First-principles data

magnesium orthosilicate (space group P-3m1, No. 164) / r2SCAN, at 300 K with vibrations / r2SCAN volume at 300 K including vibrational effects 10.58 Å³ per atom; vs measured: Mg2SiO4 (Pnma): volume = 10.33 Å³/atom (298 K, diffraction)
beryllium silicon nitride (space group P-4m2, No. 115) / r2SCAN, at 300 K with vibrations / r2SCAN volume at 300 K including vibrational effects 8.37 Å³ per atom; vs measured: BeSiN2 (Pna21): volume = 8.36 Å³/atom (diffraction)
O9 Ta3 Y1 (space group P2_1/m, No. 11) / r2SCAN, at 300 K with vibrations / r2SCAN volume at 300 K including vibrational effects 12.49 Å³ per atom
Mg23 Sr6 Zn1 (space group Fm-3m, No. 225) / r2SCAN, at 300 K with vibrations / r2SCAN volume at 300 K including vibrational effects 28.39 Å³ per atom
Mg3HfNi8Ga4 (space group Pm-3m) / r2SCAN, at 300 K with vibrations / r2SCAN volume at 300 K including vibrational effects 13.06 Å³ per atom
L12 FeNi3 / r2SCAN, at 300 K with vibrations / r2SCAN volume at 300 K including vibrational effects 10.97 Å³ per atom; vs measured: volume = 11.14 Å³/atom (diffraction)
Be1 Ge1 Hf2 Te1 (space group P-6m2, No. 187) / r2SCAN+rVV10, at 300 K with vibrations / r2SCAN volume at 300 K including vibrational effects 18.26 Å³ per atom
Co2 Sb1 V1 (space group Fm-3m, No. 225) / r2SCAN, at 300 K with vibrations / r2SCAN volume at 300 K including vibrational effects 13.55 Å³ per atom
Ba1 O3 Tl1 (space group Imma, No. 74) / r2SCAN, at 300 K with vibrations / r2SCAN volume at 300 K including vibrational effects 16.06 Å³ per atom
delafossite AuAlO2 (space group R-3m, No. 166) / r2SCAN, at 300 K with vibrations / r2SCAN volume at 300 K including vibrational effects 11.26 Å³ per atom
CaZrO2 (space group P63/mmc) / r2SCAN, at 300 K with vibrations / r2SCAN volume at 300 K including vibrational effects 12.71 Å³ per atom
F5 Li4 Na1 (space group R-3m, No. 166) / r2SCAN, at 300 K with vibrations / r2SCAN volume at 300 K including vibrational effects 9.14 Å³ per atom
B3 Be1 C2 Tm2 (space group Pmc2_1, No. 26) / r2SCAN, at 300 K with vibrations / r2SCAN volume at 300 K including vibrational effects 10.79 Å³ per atom
Ca5 Ga6 O14 (space group Cmc2_1, No. 36) / r2SCAN, at 300 K with vibrations / r2SCAN volume at 300 K including vibrational effects 13.70 Å³ per atom
AlN (space group F-43m) / r2SCAN, at 300 K with vibrations / r2SCAN volume at 300 K including vibrational effects 10.53 Å³ per atom; vs measured: AlN (P63mc): volume = 10.43 Å³/atom (diffraction)
Hf1 N4 Zr2 (space group Fd-3m, No. 227) / r2SCAN, at 300 K with vibrations / r2SCAN volume at 300 K including vibrational effects 13.61 Å³ per atom
O6 Rh1 Sb1 Ti1 (space group P4_2nm, No. 102) / r2SCAN, at 300 K with vibrations / r2SCAN volume at 300 K including vibrational effects 11.02 Å³ per atom
As1 Co1 Mn1 (space group F-43m, No. 216) / r2SCAN, at 300 K with vibrations / r2SCAN volume at 300 K including vibrational effects 14.36 Å³ per atom
Be1 Mg1 O4 Si1 (space group R3, No. 146) / r2SCAN, at 300 K with vibrations / r2SCAN volume at 300 K including vibrational effects 10.55 Å³ per atom
Re4Al3 (space group P4/nmm) / r2SCAN, at 300 K with vibrations / r2SCAN volume at 300 K including vibrational effects 14.22 Å³ per atom
niobium dioxide (space group P2_1/c, No. 14) / r2SCAN, at 300 K with vibrations / r2SCAN volume at 300 K including vibrational effects 11.80 Å³ per atom; vs measured: NbO2 (I41/a): volume = 11.71 Å³/atom (diffraction)
beta-hafnium molybdate / r2SCAN, at 300 K with vibrations / r2SCAN volume at 300 K including vibrational effects 13.03 Å³ per atom
CaO2 (space group C2/c) / r2SCAN, at 300 K with vibrations / r2SCAN volume at 300 K including vibrational effects 12.51 Å³ per atom
YTa3N6 (space group P21/m) / r2SCAN, at 300 K with vibrations / r2SCAN volume at 300 K including vibrational effects 11.47 Å³ per atom
Cu9 Mg1 Sn2 (space group P-4m2, No. 115) / r2SCAN, at 300 K with vibrations / r2SCAN volume at 300 K including vibrational effects 14.09 Å³ per atom
NiCd (space group Fd-3m) / r2SCAN, at 300 K with vibrations / r2SCAN volume at 300 K including vibrational effects 15.46 Å³ per atom; vs measured: volume = 15.39 Å³/atom (diffraction)
Ge1 O6 Te1 Zn1 (space group P312, No. 149) / r2SCAN, at 300 K with vibrations / r2SCAN volume at 300 K including vibrational effects 10.92 Å³ per atom
Ca1 Ir1 Si3 (space group I4mm, No. 107) / r2SCAN, at 300 K with vibrations / r2SCAN volume at 300 K including vibrational effects 17.50 Å³ per atom
Ba3 Pt1 Sr6 (space group R-3m, No. 166) / r2SCAN, at 300 K with vibrations / r2SCAN volume at 300 K including vibrational effects 55.73 Å³ per atom
Co4 Lu1 Y1 (space group Immm, No. 71) / r2SCAN, at 300 K with vibrations / r2SCAN volume at 300 K including vibrational effects 17.22 Å³ per atom
Li6BeO4 (space group P42/nmc) / r2SCAN, at 300 K with vibrations / r2SCAN volume at 300 K including vibrational effects 7.98 Å³ per atom
K4 S2 Se1 Zn1 (space group P-1, No. 2) / r2SCAN, at 300 K with vibrations / r2SCAN volume at 300 K including vibrational effects 29.80 Å³ per atom